Simulation summary

Crystal, Space group, System, experiment, Functional, Remark, Result
rhombohedral C1 Mo1 Si1 Zr1, "R3m, #160", -, -, DFT-r2SCAN, -, volume 14.5 Å³/atom
trigonal ordered HgS0.5Se0.5, "P3m1, #156", under uniaxial strain of +1% in the [0001] direction, -, vdW-DF, -, volume 30.7 Å³/atom
cubic tin manganese oxide (Sn2MnO4), "Fd-3m, #227", -, -, PBE+U, -, net magnetic moment 0.67 μB/atom
cubic double perovskite Ba2BiTaO6, -, -, -, DFT-PBEsol, -, Poisson's ratio (Hill average) 0.313; longitudinal speed of sound in a polycrystal 5.228 km/s; transverse speed of sound in a polycrystal 2.725 km/s; elastic Debye temperature 361.5 K
zinc blende Si0.5Ge0.5, "F-43m, #216", under uniaxial strain of +2% in the [111] direction, -, GFN1-xTB (tight binding), -, "hole mass (harmonic mean over directions) 0.212 m_e; energy relative to the unstrained cell 3.292 meV/atom; uniaxial stress, positive in tension 2.318 GPa"
TiTa, Cmmm, +3% uniaxial strain along [100], -, DFT-PBE, -, density of states within about 0.2 eV of the Fermi level 1.783 states/eV per atom; mean Fermi velocity 3.553 10⁵ m/s
rhombohedral ordered K0.5Na0.5NbO3, "R3, #146", -, -, DFT-r2SCAN, -, volume 12.7 Å³/atom
monoclinic tantalum niobium tungsten carbide (Ta2NbW2C5), "C2/m, #12", -, -, optB88-vdW, doubtful: it includes the strain energy of another functional's geometry, formation energy -0.38 eV/atom
monoclinic B2 Ba1 Cu1 O5, "C2, #5", -, -, PBE+D3, -, largest spin moment on one atom 0.687 μB
TiSiO4, F-43m, on the lattice of SnSiO4, -, PBE+U, -, mean electron effective mass 4.30 m_e
trigonal HfCo2Cu intermetallic, "P3m1, #156", -, -, MACE-MPA-0 (machine-learned potential), -, lowest optical phonon at the zone centre (negative if imaginary) 42.31 cm⁻¹
Br1 C1 Y1, -, 2D sheet, -, DFT-PBE, -, work function 4.56 eV
tetragonal K2SnCl6, "P4/mnc, #128", -, volume = 27.61 Å³/atom (diffraction), PET-MAD-S 1.6 (machine-learned potential), -, volume 28.0 Å³/atom
orthorhombic TiCoPtAl intermetallic, "Pmmm, #47", -, -, DFT-PBEsol, -, volume 13.6 Å³/atom
hexagonal gadolinium silver germanide (GdAgGe), "P-62m, #189", +0.8% biaxial strain parallel to (0001), -, DFT-PBEsol, -, net magnetic moment 2.35 μB/atom
rhombohedral As1 O8 P1 Pb3, "R3m, #160", at 8 GPa, -, vdW-DF-C09, doubtful, hole mass (harmonic mean over directions) 1.488 m_e
tetragonal tantalum arsenide (TaAs), "I41md, #109", "biaxially strained by +1% in the (001) plane, cell otherwise fixed", -, MACE-MPA-0 (machine-learned potential), -, "energy relative to the unstrained cell 5.561 meV/atom; mean in-plane stress, positive in tension 4.991 GPa"
tetragonal sodium silver selenide (NaAgSe), "P4/nmm, #129", "biaxially strained by +1.5% in the (001) plane, cell otherwise fixed", -, MACE-MPA-0 (machine-learned potential), -, lowest optical phonon at the zone centre (negative if imaginary) 58.74 cm⁻¹
rhombohedral ordered Hf0.4Ti0.6N, "R-3m, #166", +1% biaxial strain parallel to (0001), -, DFT-r2SCAN, -, density of states within about 0.2 eV of the Fermi level 0.397 states/eV per atom
monoclinic tantalum tungsten nitride (TaWN2), "Cm, #8", +1.6% biaxial strain parallel to (001), -, DFT-r2SCAN, -, volume 12.5 Å³/atom
α-CsCl, -, +0.75% biaxial strain parallel to (111), "CsCl (Pm-3m): highest zone-centre phonon = 101 cm⁻¹ (film, far-infrared transmission)", DFT-PBEsol, without LO-TO splitting, highest zone-center phonon frequency 96 cm-1
CsSnBrI2 perovskite, "P4/mmm, #123", -0.75% biaxial strain parallel to (001), -, DFT-PBEsol, -, "mean in-plane stress, positive in tension -0.390 GPa"
tetragonal Bi1 Cu1 O1 Se1, "P4/nmm, #129", -2% biaxial strain parallel to (110), -, vdW-DF, -, "energy relative to the unstrained cell 5.653 meV/atom; mean in-plane stress, positive in tension -2.455 GPa"
tetragonal ordered AlAs0.5P0.5, "P-4m2, #115", -, -, PBE0, -, calculated smallest direct gap 2.878 eV